Simulation summary

Ca<sub>6</sub>ZrSe<sub>8</sub> (space group Fm-3m) by r²SCAN => lowest zone-center optical phonon frequency (negative if imaginary) 78.54 1/cm, mean electronic dielectric constant ε<sub>∞</sub> 5.350, mean long-wavelength refractive index 2.313, n<sub>e</sub> − n<sub>o</sub> 0.000
LiSrCuCl5F (space group P1) by TM (remark: doubtful: it includes the strain energy of another functional's geometry) => E<sub>f</sub> -1.67 eV per atom
K<sub>2</sub>Na<sub>2</sub>SeTe (space group P4mm) by RS-DDH => calculated bandgap energy 3.51 eV
SrScIr<sub>4</sub> (space group F-43m) by GGA-PBEsol => E<sub>f</sub> -0.41 eV per atom
niobium(V) oxide (space group C2/m), +1.6% strain along the [100] axis, no transverse cell relaxation by SOGGA11 (remark: doubtful: it relaxed to a cell whose proportions differ from the given one's by over 8%) => lowest zone-center optical phonon frequency (negative if imaginary) 54.45 1/cm, mean electronic dielectric constant ε<sub>∞</sub> 3.954, mean long-wavelength refractive index 1.988; vs lab value: unstrained Nb2O5 (B, C2/c): refractive index 2.64 (at 632.8 nm)
La<sub>5</sub>Ag (space group P4/mmm) by optB88-vdW => E<sub>f</sub> -0.09 eV per atom
Lu<sub>2</sub>Ru<sub>3</sub>Pt (space group R-3m) by GGA-PBEsol => density ρ 13.87 g/cc, average distance from each atom to its closest neighbor 2.742 angstrom, a-axis length 5.148 angstrom, c lattice constant 13.27 angstrom, ⟨d<sub>NN</sub>⟩ (Lu site, 16-fold coordination) 3.107 angstrom
hexagonal delafossite ScCuO<sub>2</sub>, under uniaxial strain of -2% in the [1-100] direction by r²SCAN+D3(BJ)-ATM => cell volume per atom 12.5 Å3/atom; vs lab value: unstrained ScCuO2 (P63/mmc): volume 12.78 Å³/atom (200 K, diffraction)
Ba2Au3 (space group R-3m) by r²SCAN => electron-phonon resistivity at 300 K 34.0 μΩ·cm
TiMoC (space group Pmn2<sub>1</sub>) by GGA-PBEsol => polycrystalline longitudinal sound velocity 7.648 km/s, polycrystalline transverse sound velocity 4.214 km/s, Debye temperature derived from elastic moduli 606.8 K
BeCd<sub>4</sub>Se<sub>3</sub>Te<sub>2</sub> (space group Imm2) by LDA => cell volume per atom 27.2 Å3/atom
Ta2NbWS6 (space group R3) by HSE => cell volume per atom 17.3 Å3/atom
CsErS2 (space group R-3m) by PET-OMat-S (machine-learned potential) (remark: without LO-TO splitting) => highest optical phonon frequency at Γ 266 1/cm
AlGaSnI6 (space group R3), -0.5% uniaxial strain along [1-100] by PET-OMat-S+D3(BJ) (machine-learned potential) => lowest zone-center optical phonon frequency (negative if imaginary) 22.82 1/cm
Sn<sub>3</sub>Te<sub>2</sub>I<sub>2</sub> (space group C2/m) by SCAN+rVV10 => conduction-band effective mass 0.22 m₀
ordered Sc<sub>0.8</sub>Ga<sub>0.2</sub>N (space group C2/m) by PET-OMat-S (machine-learned potential) => E<sub>f</sub> -1.56 eV per atom